Computed values

- ilmenite-type CaSnO3, Sn-site Ga, substitution level 1/8: LAK calculated max. energy gap near EF 3.982 eV, calculated energy gap between occupied and unoccupied states 0.000 eV [observed: undoped CaSnO3 (R-3): band gap = 4.4 eV (powder, optical absorption)]
- CsRbPtC2 in P3m1, neutral missing Cs atom, 30-site supercell: DSH calculated max. energy gap near EF 1.873 eV, total magnetization of the cell 1 μ_B, maximum atom-resolved spin moment 0.109 μ_B
- Fr2AgBiCl6 in Fm-3m, neutral missing Fr atom, 30-site supercell: HSE06 calculated max. energy gap near EF 2.836 eV, calculated energy gap between occupied and unoccupied states 0.000 eV
- Mg3CdZn4S8 in Cm, Li substituting for Mg (site 2 of 3), 1 in 6: LDA calculated max. energy gap near EF 2.270 eV, calculated energy gap between occupied and unoccupied states 0.000 eV
- Y2ZrO5 in C2/c: WC calculated max. energy gap near EF 4.270 eV, calculated energy gap between occupied and unoccupied states 4.270 eV
- AgBiF4 in I41md, Bi-site Sn, substitution level 1/4: HSE06 (remark: doubtful: a hybrid seldom loses a moment, so this one has probably kept a false state from its start) calculated max. energy gap near EF 2.434 eV, calculated energy gap between occupied and unoccupied states 0.000 eV, total magnetization of the cell 0.000 μ_B, maximum atom-resolved spin moment 0.000 μ_B
- Se2F in P1, Se-site Cl (site 4 of 4), 6.25% Cl-doped: HISS (remark: doubtful) calculated max. energy gap near EF 1.107 eV
- Ni2GeO4 in Fd-3m, O-site Cl, substitution level 1/32: r²SCAN calculated max. energy gap near EF 0.397 eV, calculated energy gap between occupied and unoccupied states 0.283 eV